Simulation summary

r²SCAN run on Cu2AgB [R3m] (remark: doubtful) finished: average v_F = 5.998 10⁵ m/s
PBEsol run on Zn6HfO8 [Fm-3m] finished: lowest optical-branch frequency at the BZ center (negative for an imaginary mode) = 42.46 1/cm, optical birefringence (extraordinary minus ordinary) = 0.000
GW (G0W0 from r2SCAN) run on Mg2CdZn2Se5 [R3m], +0.5% biaxial strain in the (0001) plane finished: theoretical E_g^dir = 2.425 eV
MACE-MPA-0 (machine-learned potential) run on tetragonal BaPbO3 finished: volume per atom = 16 Å³/atom [experiment: BaPbO3 (C2/m): volume 15.47 Å³/atom (diffraction)]
PBEsol run on TiW2Ga [P4/mmm] (remark: doubtful: the cell is unstable against strain in DFT) finished: single-crystal elastic constant C11 = 252.2 GPa, single-crystal elastic constant C12 = 292.3 GPa, single-crystal elastic constant C13 = 136.6 GPa, single-crystal elastic constant C33 = 319.8 GPa, single-crystal elastic constant C44 = 80.12 GPa
LDA run on FeB [P-6m2], (11-20) biaxial strain, ε = +2.25% finished: N(E) within ~0.2 eV of E_F = 0.469 states/eV per atom, average v_F = 3.453 10⁵ m/s, E_strained − E_unstrained = 15.84 meV/atom, mean biaxial stress (tension positive) = 14.28 GPa
PET-OMat-S (machine-learned potential) run on BaIn2Ga2 [I4/mmm], at a pressure of 6 GPa (remark: without LO-TO splitting) finished: highest-frequency Γ mode without LO–TO splitting = 232 1/cm
BEEF-vdW run on ZnGa2O4 spinel, +3% uniaxial deformation along [110] finished: volume per atom = 11 Å³/atom